Simulation summary

1. MoSSe (C2/m): SevenNet-0+D3(BJ) (machine-learned potential) volume 18.9 Å³ per atom
2. LiH (Fm-3m): MACE-MPA-0 (machine-learned potential) formation energy -0.47 eV/atom; vs experiment: formation enthalpy -91 kJ/mol, or -0.472 eV/atom (NaCl type, 298 K)
3. Sb4SeTe5 (010) (Cm), 8.5 Å film: r2SCAN VBM depth below vacuum 4.99 eV
4. cesium hexachlorostannate (111) (Fm-3m), 5.8 Å film: HSEsol calculated electronic band gap 4.29 eV; vs experiment: bulk Cs2SnCl6 (cubic vacancy-ordered perovskite, Fm-3m): optical gap 4.4 eV (powder, optical absorption)
5. MnKS2 (C2/c): RPBE+U largest local spin magnetic moment μ_spin 3.988 μ_B
6. PtSeTe (P3m1), substitutional S on the Se site (SSe), 1 in 9: PBE a 3.938 Å, c-axis length 5.237 Å, average distance from the dopant site to its 3 nearest neighbors 2.494 Å, relative change in mean atomic volume -0.482 %
7. Zn4HgS5 (R3m): Stillinger-Weber (force field) G_VRH 23.96 GPa, Young's modulus E in the Hill approximation 65.37 GPa, elastic stiffness c11 112.5 GPa, elastic stiffness c12 60.94 GPa, elastic stiffness c13 63.37 GPa, elastic stiffness c33 122.2 GPa
8. Ru3Re (0001) (P6_3/mmc), 8.6 Å film: PBEsol surface formation energy 3.15 J m-2
9. Zn2Ca3SrN4 (Amm2): MACE-MPA-0 (machine-learned potential) polycrystalline transverse sound velocity 3.262 km s⁻¹, Debye temperature from elastic constants 419.8 K
10. Ga6P5As (C2), (100) surface, 17.6 Å film: GLLB-SC calculated lowest direct bandgap 1.975 eV
11. AuCa2N (Cmcm): PET-OMAD-S (machine-learned potential) bulk modulus B_0 62 GPa
12. Sn2Mn3Ta3 (P-6m2): PET-OMat-S (machine-learned potential) bulk modulus B_0 116 GPa
13. GeSi11 (Cm), neutral Si vacancy (VSi) (site 1 of 11), 36-atom cell: PBE calculated energy separation between the highest filled and lowest empty states 0.000 eV
14. AlInS2O (C2): PBEsol crystallographic density D_x 4.560 g/cm3, average nearest-neighbour interatomic distance 2.158 Å, a 10.21 Å, unit cell dimension b 6.101 Å, c-axis length 6.314 Å, cell angle beta (conventional cell) 124.7 degrees
15. Ba2AgSb (Fm-3m), (110) surface, 11.6 Å film: r2SCAN (remark: doubtful: it includes the strain energy of another functional's geometry) surface formation energy 0.47 J m-2
16. GaInSe2 (P-3m1), 2D sheet, 1 layer: LDA (remark: doubtful) electron affinity χ 4.62 eV
17. hcp lutetium (11-20), 8.6 Å film: r2SCAN average nearest-neighbour interatomic distance 3.332 Å, z_max − z_min of the slab's atomic positions 6.848 Å, min. internuclear distance 3.329 Å
18. AlGaSb2 (P3m1), neutral Sb on the Ga site (SbGa), 36-atom cell: PBEsol (remark: doubtful) net μ_spin per cell 0.201 μ_B, largest local spin magnetic moment μ_spin 0.013 μ_B
19. Zn3Pd4La2Ge3 (P6/mmm): PET-OMat-S (machine-learned potential) volume 18.9 Å³ per atom
20. B1 niobium carbide (001), 9.0 Å film: LDA (remark: doubtful: it includes the strain energy of another functional's geometry) surface formation energy 1.86 J m-2; vs experiment: NbC (Fm-3m): mean surface energy 2.35 J/m²
21. ThCoGa4 (Cmcm), (110) surface, 4.0 Å film: PBEsol vacuum work function 3.92 eV
22. SnMg2SiN4 (100) (I-4), 7.1 Å film: PBEsol average nearest-neighbour interatomic distance 1.855 Å, z_max − z_min of the slab's atomic positions 6.347 Å, min. internuclear distance 1.709 Å
23. Sb2SeTe2 (R3m), 2D sheet, 2 layers: PBE+D3(BJ) (remark: doubtful) electron affinity χ 4.88 eV
24. TiZrSi2 (Pmn2_1): PET-OMat-S (machine-learned potential) G_VRH 87.75 GPa, Young's modulus E in the Hill approximation 217.8 GPa
25. ZnCa4O5 (I4/m): PBE volume 13.3 Å³ per atom
26. GaTe, sheet: revPBE electron affinity χ 3.50 eV
27. Bi5SbTe6 (P3m1), neutral Bi vacancy (VBi) (site 2 of 5), 36-atom cell: r2SCAN+D3(BJ) (remark: doubtful: the moment doesn't fit the electron count, so bands are partly filled on this k-mesh) net μ_spin per cell 0.850 μ_B, largest local spin magnetic moment μ_spin 0.102 μ_B
28. Sb2Se2Te (R3m), 2D sheet, 1 layer: HSE03 (remark: doubtful) VBM depth below vacuum 5.06 eV
29. CoSr2LiN2 (P4_2/mnm), neutral Co vacancy (VCo), 24-atom cell: PBE (remark: doubtful: the moment doesn't fit the electron count, so bands are partly filled on this k-mesh) calculated max. energy gap near E_F 0.613 eV, calculated energy separation between the highest filled and lowest empty states 0.000 eV
30. GaInSeTe (R3m), 2D sheet, 2 layers: HSE06@PBE (remark: doubtful) electron affinity χ 3.52 eV
31. Sn3SrBa2O9 (P-3m1): PBE+D3(BJ) volume 14.4 Å³ per atom
32. ZnMgPI (11-20) (P3m1), 8.5 Å film: r2SCAN calculated electronic band gap 2.06 eV